With LDA, we obtain for ordered Sn<sub>0.2</sub>Si<sub>0.8</sub>C in #119 (-0.75% biaxial strain parallel to (100)) a mean electron effective mass of 0.29 electron masses.
Calculations on NbMo<sub>3</sub>S<sub>8</sub> in #44 (+1.6% biaxial strain parallel to (010)) with PBE+D3(BJ) yield a longest distance from Nb to its first shell of neighbours of 2.458 Å and a strain normal to the (010) plane of -0.434 %.
Calculations on titanium tetrabromide in #15 (-2.4% biaxial strain parallel to (001)) with r²SCAN+D3(BJ) (remark: doubtful) yield a mean electron effective mass of 4.73 electron masses.
Calculations on In2GaAlO6 in R3 (+2% uniaxial strain along [0001]) with SevenNet-l3i5 (machine-learned potential) yield a volume of 11 Å³ per atom.
With PBEsol+D3, we obtain for Al<sub>6</sub>P<sub>5</sub>As in #156 (remark: doubtful: the result may have an error that comes from the set-up or the analysis) a mean electron effective mass of 0.31 electron masses.
Calculations on MoAg in Cmmm (-3% uniaxial strain along [100]) with PBEsol yield a longest distance from Ag to its first shell of neighbours of 3.252 Å.
With r2SCAN, we obtain for CaAl<sub>2</sub>HfO<sub>6</sub> in #155 (at a pressure of 10 GPa) a volume of 9 Å³ per atom.
Calculations on HfZrTi<sub>4</sub>N<sub>6</sub> in #12 (uniaxially strained by +2.4% along [001], zero transverse strain) with r2SCAN yield a density of states within about 0.4 eV of the Fermi level of 0.385 states/eV per atom, an energy relative to the unstrained cell of 8.685 meV/atom and a uniaxial stress, positive in tension of 11.04 GPa.
With PBEsol+U+D3(BJ), we obtain for Ag<sub>3</sub>Cu<sub>5</sub>O<sub>4</sub> in #5 a mean electron effective mass of 1.32 electron masses.
With r²SCAN+rVV10, we obtain for GaAlPBi in #25 a lowest optical phonon at the zone centre (negative if imaginary) of 51.49 cm⁻¹.
Calculations on AlBNP in #25 with vdW-DF-C09 (remark: doubtful: it includes the strain energy of another functional's geometry) yield a formation energy of 0.1 eV per atom.
With MACE-MPA-0 (machine-learned potential), we obtain for Pb<sub>2</sub>SiSe<sub>4</sub> in #14 (+1% uniaxial deformation along [001]) an energy relative to the unstrained cell of 0.160 meV/atom and a uniaxial stress, positive in tension of 0.159 GPa.
With rev-vdW-DF2, we obtain for ZnCdPbO<sub>3</sub> in #99 a volume of 16 Å³ per atom.
With LDA, we obtain for Al<sub>2</sub>SbBr in #187 (in the Ga<sub>2</sub>SbBr lattice) a density of states within about 0.2 eV of the Fermi level of 0.235 states/eV per atom.
Calculations on a sheet of SnSSe with r2SCAN (remark: doubtful) yield an ionization potential of 6.6 eV.
With PBEsol, we obtain for RuNiSi<sub>2</sub> in #4 (remark: doubtful) a shear modulus (Hill average) of 103.7 GPa, a Young's modulus (Hill average) of 270.8 GPa, a Poisson's ratio (Hill average) of 0.305, a longitudinal speed of sound in a polycrystal of 7.030 km/s, a transverse speed of sound in a polycrystal of 3.720 km/s and an elastic Debye temperature of 541.4 K.
Calculations on ordered CoGe<sub>0.5</sub>Si<sub>0.5</sub> in #4 (+1% biaxial strain parallel to (001)) with PBEsol yield an energy relative to the unstrained cell of 2.399 meV/atom and a mean in-plane stress, positive in tension of 3.440 GPa.
Calculations on rutile tantalum dioxide in #136 with r2SCAN yield a volume of 12 Å³ per atom. Experiment gives TaO2 (I41/a) a volume of 11.31 Å³/atom (diffraction).
Calculations on PbGe in #164 with PET-MAD-S 1.6 (machine-learned potential) yield a volume of 32 Å³ per atom.
Calculations on Ca2Mg4SbBi3 in Cm with GLLB-SC (remark: doubtful) yield a mean electron effective mass of 0.09 electron masses.
With rSCAN, we obtain for NbV in #221 (remark: doubtful; without LO-TO splitting) a highest zone-center phonon frequency of 250 cm⁻¹.
Calculations on fcc palladium with vdW-DF yield a volume of 16 Å³ per atom. Experiment gives it a volume of 14.75 Å³/atom (diffraction).
With PBE+D3(BJ), we obtain for In<sub>2</sub>GaSe<sub>2</sub>S in #8 (+0.8% biaxial strain parallel to (100)) an energy relative to the unstrained cell of 0.414 meV/atom and a mean in-plane stress, positive in tension of 0.451 GPa.
Calculations on Zn<sub>2</sub>C in #225 with PBEsol yield a shear modulus (Hill average) of 84.87 GPa, a Young's modulus (Hill average) of 214.4 GPa, an elastic constant C11 of 314.8 GPa, an elastic constant C12 of 68.91 GPa, an elastic constant C44 of 65.98 GPa and a Poisson's ratio (Hill average) of 0.263.